- Sn4CdTe5 in I4: SevenNet-l3i5 (machine-learned potential) G_H 12.66 GPa, Hill-averaged Young's modulus 33.91 GPa, elastic stiffness c11 80.96 GPa, elastic stiffness c12 27.24 GPa, elastic stiffness c13 15.40 GPa, elastic stiffness c33 50.85 GPa
- Zn9AlGa2 in P-1: PET-OMat-S (machine-learned potential) (remark: doubtful: it relaxed to a cell whose proportions differ from the given one's by over 8%) G_H 10.96 GPa, Hill-averaged Young's modulus 30.52 GPa, highest Γ-point phonon frequency of the simulation cell 282.8 1/cm, energy relative to the composition-weighted average of Zn3Al and Zn3Ga in their C2/m forms 0.390 meV atom⁻¹, Poisson's ratio (Voigt–Reuss–Hill average) 0.392, polycrystalline longitudinal elastic wave velocity v_l 3.086 km s⁻¹
- PdCuZr4As6 in I-42m: PET-OMat-S (machine-learned potential) G_H 31.53 GPa, Hill-averaged Young's modulus 86.44 GPa, highest Γ-point phonon frequency of the simulation cell 222.2 1/cm, energy relative to the composition-weighted average of Zr2PdAs3 and Zr2CuAs3 in their P-4m2 forms -2.532 meV atom⁻¹, Poisson's ratio (Voigt–Reuss–Hill average) 0.371, polycrystalline longitudinal elastic wave velocity v_l 4.623 km s⁻¹
- SnCu5Si in P4/mmm: SevenNet-0 (machine-learned potential) G_H 18.19 GPa, Hill-averaged Young's modulus 51.60 GPa, elastic stiffness c11 144.3 GPa, elastic stiffness c12 82.52 GPa, elastic stiffness c13 94.13 GPa, elastic stiffness c33 119.0 GPa
- ZnPb3STe3 in R3m: DFT-PBEsol G_H 13.15 GPa, Hill-averaged Young's modulus 36.40 GPa, elastic stiffness c11 66.17 GPa, elastic stiffness c12 47.80 GPa, elastic stiffness c13 41.72 GPa, elastic stiffness c33 74.29 GPa
- AuRb4Br3 in Cmmm: GAM G_H 6.34 GPa, Hill-averaged Young's modulus 16.32 GPa, Poisson's ratio (Voigt–Reuss–Hill average) 0.287, polycrystalline longitudinal elastic wave velocity v_l 2.396 km s⁻¹, aggregate shear-wave velocity V_S 1.309 km s⁻¹
- LiCuPt2 in Fm-3m: PET-MAD-S 1.6 (machine-learned potential) G_H 49.91 GPa, Hill-averaged Young's modulus 135.7 GPa, elastic stiffness c11 184.3 GPa, elastic stiffness c12 149.4 GPa, elastic stiffness c44 97.43 GPa, Poisson's ratio (Voigt–Reuss–Hill average) 0.360
- scheelite calcium tungstate: PET-OMAD-S (machine-learned potential) G_H 27.65 GPa, Hill-averaged Young's modulus 74.54 GPa, elastic stiffness c11 142.2 GPa, elastic stiffness c12 70.06 GPa, elastic stiffness c13 47.19 GPa, elastic stiffness c33 127.8 GPa [experiment: shear modulus 37.4 GPa (scheelite, single crystal, 298 K, isotropic average), Young's modulus 96 GPa, C11 141 GPa (scheelite, single crystal, 298 K), C12 55.4 GPa (single crystal, 293 K), C13 50.4 GPa (single crystal, 293 K), C33 130.2 GPa (300 K, ultrasound velocities)]